Calculated properties

crystal & symmetry & theory & result & experiment \\
\hline
Nb2N3 & Pnma & DFT-r2SCAN & absorption of a small sphere in water (400 to 700 nm) 7.3 μm²/μm³; absorption of a small sphere in water (700 to 1350 nm) 3.3 μm²/μm³ & - \\
C$_{2}$H$_{8}$Li$_{2}$N$_{8}$O$_{8}$ & C2/c, No. 15 & r²SCAN+rVV10 & bulk modulus 36 GPa & - \\
MgNiF$_{4}$ & I4$_{1}$md, No. 109 & r²SCAN+U & distance to the next valence band of its spin 0.01 eV & - \\
BaScV2O8 & P-3m1 & DFT-r2SCAN & mean Bader basin volume (Ba) 24.7 Å³; mean Bader basin volume (Sc) 8.4 Å³; mean Bader basin volume (V) 7.7 Å³; mean Bader basin volume (O) 17.8 Å³ & - \\
Cu2AgAu2Ga2 & C2/m & DFT-r2SCAN & volume 15.2 Å³/atom & - \\
defect chalcopyrite cadmium thiogallate & I$\bar{4}$, No. 82 & DFT-r2SCAN & electron mass (in the ab plane) 0.23 m_e; electron mass (along c) 0.29 m_e & electron mass = 0.19 m_e (single crystal, in the basal plane, 10 K, analysis of measured exciton spectra), electron mass = 0.21 m_e (single crystal, along c, 10 K, analysis of measured exciton spectra) \\
Sc$_{3}$C$_{2}$F & Immm, No. 71 & DFT-r2SCAN & interband ε2 (0.5 eV) 11; interband ε2 (0.75 eV) 9.7; interband ε2 (1 eV) 9.6; interband ε2 (1.25 eV) 9.2; interband ε2 (1.5 eV) 8.6; interband ε2 (2 eV) 8.4 & - \\
Ce$_{2}$Ir$_{3}$Si$_{5}$ & Ibam, No. 72 & DFT-r2SCAN & plasma frequency 1.36 eV; rms Fermi velocity 1.44 ×10⁵ m/s; resistivity times mean free path 46.7 ×10⁻¹⁶ Ω m²; lowest plasma frequency 0.88 eV; highest plasma frequency 1.94 eV; resistivity times mean free path along best axis 28.0 ×10⁻¹⁶ Ω m² & - \\
Ba$_{2}$SrInO & P4/mmm, No. 123 & r²SCAN+rVV10 & quadrupole coupling size (Sr) 89.3 MHz; highest NQR line (Sr) 14.9 MHz; field gradient Vzz (In) 13.8 ×10²¹ V/m²; field gradient's asymmetry (In) 0.00; quadrupole coupling size (In) 257 MHz; highest NQR line (In) 42.8 MHz & - \\
Ag2SbTe2Se & Cmc21 & r²SCAN+rVV10 & states at the Fermi level per eV per atom of its element (Ag 4d) 0.26; states at the Fermi level per eV per atom of its element (Sb 5s) 0.053; states at the Fermi level per eV per atom of its element (Sb 5p) 0.099; states at the Fermi level per eV per atom of its element (Te 5s) 0.008; states at the Fermi level per eV per atom of its element (Te 5p) 1.06; states at the Fermi level per eV per atom of its element (Se 4p) 0.65 & - \\
AuClF$_{2}$ & Pnna, No. 52 & r²SCAN+rVV10 shifted to the HSE06 gap & refractive index at 589 nm (along a) 2.00; refractive index at 589 nm (along b) 1.98; refractive index at 589 nm (along c) 2.32 & - \\
La6PdSe5 & C2/m & r²SCAN+rVV10 & resistivity times mean free path along worst axis 55.0 ×10⁻¹⁶ Ω m² & - \\